Within r2SCAN, Al7As2Sb5 in No. 160 is found to have a computed band gap of 0.78 eV.

Within r2SCANh, monoclinic LaNbO4 (-1% biaxial strain in the (010) plane) is found to have a computed band gap of 5.14 eV. Experimentally, LaNbO4 (C2/c) has an optical gap of 4.35 eV (from a fit that allows for excitons, at an unstated temperature, by diffuse reflectance, on a powder).

chalcopyrite CuInS2 was studied in vdW-DF2, where its computed band gap equals 0.00 eV. Measurements on it find a band gap of 1.5 eV (chalcopyrite).

SnPbTe2 in No. 123 was studied in optB88-vdW, where its computed band gap equals 0.32 eV.

Within HSE06, MgCdZn2Se2S2 in C2 (-0.75% biaxial strain in the (001) plane) is found to have a computed band gap of 2.74 eV.

Within r2SCAN50, BeCdSe2 in No. 115 (on the lattice of BeZnSe2) is found to have a computed band gap of 5.58 eV.

Within PBEsol, Pt2CuAl in No. 99 is found to have a computed band gap of 0.00 eV.

SnSi2 in No. 119 (at 6 GPa) was studied in HSE06, where its computed band gap equals 0.69 eV.

cubic MgO2 (+3% uniaxial strain along [001]) was studied in HSE06, where its computed band gap equals 6.42 eV. In experiments on MgO2 (Pa-3), the optical gap is 4.41 eV (nanostructure, UV-Vis absorption).

YRuGa in No. 189 (on the lattice of ScRuGa) was studied in HSE06, where its computed band gap equals 0.00 eV.

Within DD-r2SCANH+SOC, CsSrH2F in No. 123 (at 1 GPa) is found to have a computed band gap of 5.36 eV.

Within EV93, Cd2InPN4 in Pmn21 is found to have a computed band gap of 0.57 eV.

Within DD-r2SCANH, MgTe in No. 166 is found to have a computed band gap of 3.34 eV. Experimentally, MgTe (phase not stated) has a band gap of 3.6 eV.

BaCaMgTe3 in No. 63 (+3% biaxial strain in the (100) plane) was studied in HSE06, where its computed band gap equals 2.39 eV.

Within vdW-DF-cx, TaNbC in No. 157 is found to have a computed band gap of 0.00 eV.

B4P2AsSb in No. 38 (at 2.5 GPa) was studied in HSE06, where its computed band gap equals 1.27 eV.